| crystal | symmetry | case | method | remark | result | experiment |
|---|---|---|---|---|---|---|
| vacancy-ordered double perovskite Cs₂SnCl₆ | - | +1.5% equibiaxial strain in (001), other strain components zero | DFT-PBEsol | - | calculated direct band gap 2.622 eV | unstrained Cs2SnCl6 (Fm-3m): optical gap = 4.66 eV (diffuse reflectance) |
| Ca5CdO6 | Cm | - | MACE-MPA-0 (machine-learned potential) | - | volume 16.6 Å3/atom | - |
| L12 NbCo₃ | - | - | DFT-PBE | - | compression modulus 242 GPa | - |
| Hf3ZrN2 | Amm2 | +0.75% biaxial strain in the (100) plane | DFT-PBE | - | unit cell dimension a 3.254 Å; lattice constant b 7.609 Å; length of lattice vector c 7.678 Å; ρ 11.44 g/cm3; mean NN distance 2.249 Å; shortest N–X distance (X in the first shell) 2.233 Å | - |
| W₄GaS₈ | F4̄3m | under biaxial strain of +1.5% in the (001) plane | DFT-PBEsol | - | calculated VBM–CBM gap 0.00 eV | - |
| Mg₄S₃Te | P3m1 | - | DFT-PBEsol | - | hole effective mass (harmonic mean over directions) 0.458 m_e; Voigt–Reuss–Hill shear modulus 15.07 GPa; E_VRH 41.10 GPa; elastic stiffness constant C11 74.84 GPa; elastic stiffness constant C12 42.46 GPa | - |
| Sn₅SSe₅Te₄ | P3m1 | - | r2SCAN+rVV10 | doubtful: the average over energy may be far from the value at the Fermi level itself, and can even change the other way | electronic DOS in a window of about ±0.4 eV centered on the Fermi energy 0.300 states/eV per atom | - |
| Cs₂Au₂I₃Cl₃ | Fmm2 | -3.6% [001] uniaxial strain | PET-OMAD-S+D3(BJ) (machine-learned potential) | - | volume 31.7 Å3/atom | - |
| Ga₃AlO₆ | R3 | under biaxial strain of -3% in the (0001) plane | DFT (LDA) | - | calculated VBM–CBM gap 3.22 eV | Al0.5Ga1.5O3 (alloy, monoclinic beta, C2/m): band gap = 5.15 eV (film, XPS energy loss onset) |
| Sr₃MgNb₂O₉ | P3̄m1 | +1% [112̄0] uniaxial strain | SCAN | doubtful: it includes the strain energy of another functional's geometry | elastic strain energy 1.530 meV atom⁻¹ | - |
| Zn₄S₃Te | Cm | external pressure of 4 GPa | PBE+D3(BJ) | - | calculated VBM–CBM gap 0.95 eV | - |
| HfZrS₄ | - | two-dimensional (2D) nanosheet, +3% in-plane biaxial strain | r2SCAN+rVV10 | - | electron affinity χ 5.07 eV | - |
| GeI₂ | - | two-dimensional (2D) nanosheet | DFT-PBE | - | average in-plane Young's modulus of the sheet 23.92 N/m | - |
| Si5Ge2Sn3 | R3m | - | GFN1-xTB (tight binding) | - | volume 25.4 Å3/atom | - |
| ZrTaSiGe | Pmn2₁ | - | DFT-PBE | - | electronic DOS in a window of about ±0.2 eV centered on the Fermi energy 0.448 states/eV per atom | - |
| 2H-ZnSe | - | - | DFT-PBEsol | - | volume 22.4 Å3/atom | volume = 22.39 Å³/atom (diffraction) |
| CdCrSe₂ | R3m | -2% [112̄0] uniaxial strain | DFT-PBEsol | - | mean ε_trans 0.827 % | - |
| Ru6GeAs | R-3m | - | DFT-PBEsol | - | ΔHf 0.19 eV per atom | - |
| YCoGa₅ | P4/mmm | under biaxial strain of +1.5% in the (001) plane | DFT-PBE | - | volume 17.8 Å3/atom | - |
| HfMn₂Pd₉ | R3̄m | - | DFT-PBE | - | ΔHf -0.43 eV per atom | - |
| NaLiNb₂O₆ | R3 | -3% [0001] uniaxial strain | DFT-PBE | - | mean ε_trans 0.719 % | - |
| Mo2SSe3 | P-3m1 | +1.5% biaxial strain in the (0001) plane | r2SCAN+D3(BJ) | - | volume 20.2 Å3/atom | - |
| MnRhGe | P-62m | -3% uniaxial strain along [1-100] | SevenNet-l3i5 (machine-learned potential) | - | elastic strain energy 4.692 meV atom⁻¹; σ (uniaxial, tension positive) -3.189 GPa | - |
| MgZnSe₂ | R3̄m | - | PET-OMat-S (machine-learned potential) | - | volume 20.2 Å3/atom | - |